Computed values

compound; symmetry; system; theory; remark; V/N [A^3/atom]; measured
In2GaAl2N5; Cm; -; r2SCAN; -; 12.5; -
Fe3Ge; Pm-3n; -; PBEsol; -; 11.7; Fe3Ge (P63/mmc): volume 12.21 Å³/atom (diffraction)
rhombohedral AcRhH₆; R3̄m, rhombohedral; -1% biaxial strain in the (0001) plane; sX-LDA; -; 9.5; -
cubic V₃Si; Pm3̄m, cubic; -; PBEsol; -; 12.8; V3Si (Pm-3n): volume 13.24 Å³/atom (diffraction)
orthorhombic ScPb; Cmcm, orthorhombic; -; HSE06; -; 25.1; -
tetragonal ordered Hf₀.₅Ti₀.₅Ir₂Zn; P4/mmm, tetragonal; -; PBEsol; -; 14.5; -
tetragonal La₂InNiB₂N₂; P4̄m2, tetragonal; -; r2SCAN; -; 14.6; -
rhombohedral Ni₃AgAu₂In₆; R3̄, rhombohedral; -; PET-OMat-S (machine-learned potential); -; 20.5; -
antifluorite Li₂O; -; -; AM05; -; 8.2; volume 8.18 Å³/atom (diffraction)
tetragonal ScRh₂Pt; P4/mmm, tetragonal; -; PET-OMat-S (machine-learned potential); -; 15.4; -
Hf2PdSi2; Immm; at 4.5 GPa; LDA; -; 15.5; -
orthorhombic CSi₃; Cmcm, orthorhombic; -; SCAN+rVV10; -; 14.8; -
rhombohedral CsSbCl₆; R3̄, rhombohedral; -; mBEEF; -; 32.0; -
wurtzite-derived BeSiN₂; -; +0.8% biaxial strain in the (001) plane; PET-OMat-S (machine-learned potential); -; 8.6; unstrained BeSiN2 (Pna21): volume 8.36 Å³/atom (diffraction)
Ti3Rh; Fm-3m; -; r2SCAN; not the ground state; 15.7; -
rhombohedral ordered PbGe₀.₅Sn₀.₅; R3̄m, rhombohedral; -; HSE06; -; 35.1; -